{"compound": "CuIn3P2S2", "space_group": "P-4m2", "method": "TM", "mean atomic volume [Å³ per atom]": 23.1}
{"compound": "BaSbAs", "space_group": "P2_1/m", "method": "r2SCAN meta-GGA", "mean atomic volume [Å³ per atom]": 32.9}
{"compound": "MgZnCd2S2Se2", "space_group": "Pm", "method": "r2SCAN+rVV10", "mean atomic volume [Å³ per atom]": 24.5}
{"compound": "fluorite-type PtSn2", "experiment": "volume = 22.19 Å³/atom (diffraction)", "method": "rev-vdW-DF2", "mean atomic volume [Å³ per atom]": 23.9}
{"compound": "ScAl3N4", "space_group": "Amm2", "system": "at 5 GPa", "method": "DFT (PBEsol)", "mean atomic volume [Å³ per atom]": 11.1}
{"compound": "SrGaB2O6", "space_group": "R-3", "method": "HSE06 hybrid DFT", "mean atomic volume [Å³ per atom]": 11.4}
{"compound": "ZrTiV10", "space_group": "C2/m", "method": "HSE06 hybrid DFT", "mean atomic volume [Å³ per atom]": 14.2}
{"compound": "TaIrSi", "space_group": "F-43m", "system": "biaxial ε_∥ = -2.25%, (001) plane", "experiment": "unstrained TaIrSi (Pnma): volume = 14.64 Å³/atom (diffraction)", "method": "TPSS", "mean atomic volume [Å³ per atom]": 17.0}
{"compound": "Fr2K6Te3Se", "space_group": "Fmm2", "method": "r2SCAN meta-GGA", "mean atomic volume [Å³ per atom]": 48.3}
{"compound": "Cd3Hg2Zn3S8", "space_group": "P3m1", "system": "at 4.5 GPa", "method": "Stillinger-Weber (force field)", "mean atomic volume [Å³ per atom]": 21.7}
{"compound": "BaMg2CdGa", "space_group": "I4mm", "method": "r2SCAN meta-GGA", "mean atomic volume [Å³ per atom]": 27.6}
{"compound": "SO3", "space_group": "P2_1/c", "system": "biaxial ε_∥ = +0.75%, (001) plane", "experiment": "unstrained SO3 (P21/c): volume = 13.78 Å³/atom (diffraction)", "method": "HSE06+D3(BJ)", "mean atomic volume [Å³ per atom]": 13.5}